Crystal  Space group  Case  Functional  Remark  Result  measured
La2Sc2O  P-3m1  -  DFT (r2SCAN)  -  volume 23.1 Å³ per atom  -
(10-11)-oriented 211 MAX phase Nb2AlC surface  -  -  DFT-PBEsol  -  surface energy 2.56 J/m²  -
NiTi6N4  Cmcm, no. 63  -  DFT (r2SCAN)  -  volume 10.9 Å³ per atom  -
Li2NdZn4  I4/mmm  -  r2SCAN+rVV10  -  formation energy -0.28 eV per atom  -
Sc3TcGa2  Cmmm, no. 65  -  DFT (r2SCAN)  -  shear modulus 59 GPa; Young's modulus 148 GPa  -
Mg7Cd16Zn8VSe32  P1, no. 1  -  r2SCAN+rVV10  -  formation energy -0.90 eV per atom  -
Mg2Hg2CdSe5  I-4m2, no. 119  -  r2SCAN+rVV10  -  density 5.75 g/cm³; energy above competing phases 27 meV/atom; cohesive energy 2.80 eV/atom  -
TaMo4  I4/mmm, no. 139  -  DFT (r2SCAN)  -  density 11.68 g/cm³; energy above competing phases -2 meV/atom; cohesive energy 6.19 eV/atom; states at Fermi level 0.37 per eV per atom  -
Ca5Ac2  I4/mmm, no. 139  -  DFT (r2SCAN)  -  shear modulus 11 GPa; Young's modulus 27 GPa  -
(1 0 3)-oriented Pt2ZnAl surface  P4/mmm, no. 123  -  DFT (r2SCAN)  -  work function 4.67 eV  -
Zn6VO4(PO4)3  P1, no. 1  Mo dopant on a vanadium site (Mo_V)  r2SCAN, against HSE06's band edges  -  defect's donor level, below the conduction-band bottom 1.27 eV; defect's acceptor level, above the valence-band top 4.96 eV; defect's deepest level, from the nearer band edge 1.27 eV; peak of the defect's emission 2.67 eV; defect's classical barrier to capture 1.43 eV  -
Y3InO6  Ia-3  -  hybrid DFT (HSE06)  -  calculated least direct gap 4.09 eV; density 5.50 g/cm³; energy above competing phases 28 meV/atom  Y1.5In0.5O3 (alloy, Ia-3): band gap 4.7 eV (film, UV-vis transmission)
NiGeF6  R-3, no. 148  -  r2SCAN+U  -  calculated least direct gap 5.30 eV  -
LiCaAs  Pnma, no. 62  -  DFT (r2SCAN)  -  density 3.30 g/cm³; energy above competing phases -81 meV/atom; cohesive energy 3.41 eV/atom  -
Mo2O4(PO4)  P2_12_12_1, no. 19  -  r2SCAN+U  the magnetic order is undecided  largest atomic moment 0.50 μB; magnetisation 0.08 T; size of the spin polarisation at Fermi level 100 %; lead of parallel spins over the best other order 1 meV per magnetic atom  -
Ba2InBi3  Pnma  -  DFT (r2SCAN)  -  shear modulus 11 GPa; Young's modulus 28 GPa  -